Computed values

1. Ga2PAs (Pm), ε_biax = +2.4% in the (010) plane: DFT (LDA) computed band gap 0.59 eV [observed: unstrained Ga2PAs (alloy, F-43m): band gap = 2.0 eV (300 K)]
2. InSe (I4/mcm): DFT (LDA) computed band gap 0.00 eV [observed: InSe (R3m): band gap = 1.22 eV (modulated reflectance at room temperature)]
3. Ta3SbO10 (Pm): HSE06@PBE computed band gap 2.63 eV
4. La2ScTaO7 (Cmmm): DFT (r2SCAN) computed band gap 3.10 eV
5. Pb3S2Se (I4/mmm), uniaxially strained by +0.5% along [001]: HSE06@PBE computed band gap 0.74 eV
6. Ba3Sc2O6 (I4/mmm): HSEsol computed band gap 3.38 eV
7. LaLuO2S (P3m1): DFT-PBE computed band gap 2.61 eV
8. GaP (P6_3/mmc): DFT (r2SCAN) computed band gap 0.00 eV [observed: GaP (phase not stated): band gap = 2.26 eV (indirect, approximate)]